First-principles data

Within mTASK, AlAsGaIn2Sb3 (space group P1, no. 1) (+2% biaxial strain in the (001) plane) is found to have a calculated bandgap energy of 0.76 eV.

Within r2SCAN50, bismuth diselenide (BiSe2) (space group P-1, no. 2) is found to have a calculated bandgap energy of 2.77 eV.

In experiments on InSe (R3m), the band gap is 1.32 eV (rhombohedral, indirect). gamma-indium(II) selenide (space group R3m, no. 160) was studied in optB86b-vdW, where its calculated bandgap energy equals 0.23 eV.

Measurements on unstrained Cu2MnSnSe4 (kesterite, I-4) find a band gap of 0.88 eV (direct). Within r2SCAN+rVV10, stannite-type copper manganese tin selenide (+2% biaxial strain in the (001) plane) is found to have a calculated bandgap energy of 0.00 eV.

Within HSE03, Si7Sn (space group I-42m, no. 121) (-1% biaxial strain in the (001) plane) is found to have a calculated bandgap energy of 0.75 eV.

Within AM05, WMoO6 (space group R3m) (at 2 GPa) is found to have a calculated bandgap energy of 2.13 eV.

Within mTASK, As3Ga6P2Sb (space group Pmm2, no. 25) is found to have a calculated bandgap energy of 1.18 eV.

calcium dioxide (CaO2) (space group Cmcm, no. 63) (+1.5% biaxial strain in the (001) plane) was studied in HSEsol, where its calculated bandgap energy equals 4.31 eV.

LiNiScSi (space group F-43m, no. 216) (+1.2% biaxial strain in the (001) plane) was studied in DFT-HSE06, where its calculated bandgap energy equals 0.89 eV.

lithium tetraselenophosphate (Li3PSe4) (space group Pmn2_1, no. 31) was studied in M06, where its calculated bandgap energy equals 3.74 eV.

Measurements on unstrained PtV3 (Pm-3n) find a band gap of 0 eV (a metal, no gap). Within TM, A15 PtV3 (space group Pm-3n, no. 223) (+1.5% uniaxial strain along [110]) is found to have a calculated bandgap energy of 0.00 eV.

Li2PbGeSe4 (space group I-42m) was studied in SOGGA11-X, where its calculated bandgap energy equals 4.05 eV.

GaTa3 (space group P4/mmm, no. 123) was studied in DFT-r2SCAN, where its calculated bandgap energy equals 0.00 eV.

Within HISS, HfIr3 (space group Pm-3m) (+0.75% shear strain between [001] and [110]) is found to have a calculated bandgap energy of 0.00 eV.

Within vdW-DF2, Ni3Pt (space group R-3m, no. 166) (+4.5% shear strain between [1-100] and [0001]) is found to have a calculated bandgap energy of 0.00 eV.

Within DFT (LDA), CaIr2Zr (space group P4/mmm, no. 123) (-4.5% biaxial strain in the (001) plane) is found to have a calculated bandgap energy of 0.00 eV.

Ga2NP (space group P3m1, no. 156) (+1.2% biaxial strain in the (10-10) plane) was studied in OFR2, where its calculated bandgap energy equals 0.00 eV.

Experimentally, GeS2 (amorphous) has an optical gap of 3.07 eV (298 K, Tauc gap). Within DFT-HSE06, germanium disulphide (GeS2) (space group I-42d, no. 122) is found to have a calculated bandgap energy of 3.78 eV.

Within DFT-HSE06, Ca4O5Zn (space group I4, no. 79) (+1.8% shear strain between [001] and [110]) is found to have a calculated bandgap energy of 4.86 eV.

Experimentally, unstrained Zn2GeO4 (willemite, R-3) has a band gap of 4.6 eV. Within LMBJ, zinc orthogermanate (Zn2GeO4) (space group I-42m, no. 121) (on the lattice of Zn2SiO4) is found to have a calculated bandgap energy of 4.48 eV.

Within evGW@r2SCAN, AsO4Ta (space group I4_1/a, no. 88) is found to have a calculated bandgap energy of 3.11 eV.

Br6PbRbTl (space group P312, no. 149) was studied in DFT-r2SCAN, where its calculated bandgap energy equals 1.65 eV.

Al5TaTi2 (space group Pmm2, no. 25) was studied in DFT-PBEsol, where its calculated bandgap energy equals 0.00 eV.

Within B1WC, GaKTe2 (space group I-42d, no. 122) is found to have a calculated bandgap energy of 2.23 eV.